PBE+D3 predicts that orthorhombic Rb(H₂SeO₃)(HSeO₃) (P2₁2₁2₁, #19) has an a-axis length of 5.953 Å, a lattice parameter b of 6.300 Å and a lattice constant c of 17.872 Å. Experimentally, it has a = 5.899, b = 6.243, c = 17.909 Å (diffraction, on the paper's own axes).

r²SCAN0 predicts that tetragonal BaMn₂Sb₂ (I4/mmm, #139) has an a-axis length of 4.478 Å and a lattice constant c of 14.619 Å. Experimentally, it has a = 4.397, c = 14.33 Å (tetragonal ThCr2Si2-type, single crystal, 300 K, single-crystal XRD).

DFT-r2SCAN predicts that CdCl2-type cobalt chloride has an a-axis length of 3.548 Å and a lattice constant c of 17.922 Å. As measured, it has a = 3.544 Å (CdCl2 type).

HSEsol predicts that tetragonal ordered In₀.₅Al₀.₅P (I4̄2d, #122) has an a-axis length of 5.647 Å and a lattice constant c of 11.257 Å.

vdW-DF2 gives orthorhombic antimony selenide an a-axis length of 12.883 Å, a lattice parameter b of 4.184 Å and a lattice constant c of 12.195 Å. In experiments on Sb2Se3 (Pnma), a = 11.741, b = 3.962, c = 11.585 Å (orthorhombic, 40 K, Pnma setting, powder XRD, on the paper's own axes).

RPBE gives trigonal MnI₂ (manganese(II) iodide) (P3̄m1, #164) an a-axis length of 4.241 Å and a lattice constant c of 8.663 Å. As measured, it has a = 4.16 Å.

r²SCAN+D4 predicts that brown phase BaNd₂CuO₅ has an a-axis length of 6.704 Å and a lattice constant c of 5.811 Å. As measured, it has a = 6.703, c = 5.819 Å.

OFR2 predicts that millerite (nickel(II) sulfide) has an a-axis length of 9.469 Å and a lattice constant c of 3.122 Å. In experiments on it, a = 9.616, c = 3.152 Å (millerite, 298 K, X-ray diffraction).

vdW-DF-cx gives rock-salt potassium iodide an a-axis length of 7.056 Å. As measured, it has a = 7.066 Å.

LAK predicts that D022 VPt3 (I4/mmm) has an a-axis length of 3.906 Å and a lattice constant c of 8.042 Å. Experiment gives it a = 3.846, c = 7.796 Å.

DFT-PBE predicts that Cs2MgSn3Se8 (P212121) has an a-axis length of 8.083 Å, a lattice parameter b of 13.764 Å and a lattice constant c of 18.862 Å. As measured, it has a = 7.905, b = 12.766, c = 18.474 Å (293 K, diffraction, on the paper's own axes).

DFT-r2SCAN predicts that tetragonal CeCu₂Si₂ (I4/mmm, #139) has an a-axis length of 4.066 Å and a lattice constant c of 9.924 Å. In the lab, it shows a = 4.1, c = 9.94 Å (ThCr2Si2 type).